First-principles data

Crystal  Symmetry  System  Theory  Remark  Result  experiment
Cs2ReCl6  Fm-3m  -  GW (G0W0@r2SCAN)  -  median energy of the optical transitions 12.04 eV  -
Y2S2Te  Immm, orthorhombic  -  rev-vdW-DF2  -  volume 29.7 Å³/atom  -
Ta2GaSe2  R-3m, rhombohedral  (0001) in-plane biaxial strain of -1.5%  LDA  -  density of states within about 0.2 eV of the Fermi level 0.446 states/eV per atom  -
SnPtSSe3  Pm, monoclinic  -  HSE06  -  computed band gap 1.00 eV  -
Mn2TiS4  Cm, monoclinic  -  PBEsol  -  formation energy -0.97 eV/atom  -
Hg2SO4 (mercurous sulfate)  P2/c, monoclinic  -  r2SCAN  doubtful: it includes the strain energy of another functional's geometry  formation energy -1.08 eV/atom  formation enthalpy = -741.99 kJ/mol (298 K)
RbCuGe2  P42/mmc  -  PBEsol  doubtful: two programs disagree under PBEsol  computed band gap 0.21 eV  -
In2B2N3As  P3m1, trigonal  -  r2SCAN+rVV10  -  volume 15.6 Å³/atom  -
β-tin selenide  -  at a pressure of 2 GPa  r2SCAN+rVV10  -  lattice constant a 4.204 Å; lattice constant b 11.52 Å; lattice constant c 4.166 Å; density 6.507 g/cm³; mean distance to the nearest neighbour 2.699 Å; shortest distance from Se to its first shell of neighbours 2.699 Å  SnSe (Pnma) at ambient pressure: density = 6.18 g/cm³ (theoretical (fully dense) density)
V12Cu3Ni  I4/mmm, tetragonal  -  r2SCAN  -  density of states within about 0.4 eV of the Fermi level 1.032 states/eV per atom  -
trirutile WV2O6  -  +0.75% uniaxial strain parallel to [100]  HSE06  -  largest spin moment on one atom 1.629 μB  unstrained WV2O6 (P42/mnm): ordered moment = 0.9 μB (for V, neutron powder diffraction)
Pu4BiSb3  Pm-3m  -  PBEsol+SOC  -  net magnetic moment 2.33 μB/atom  -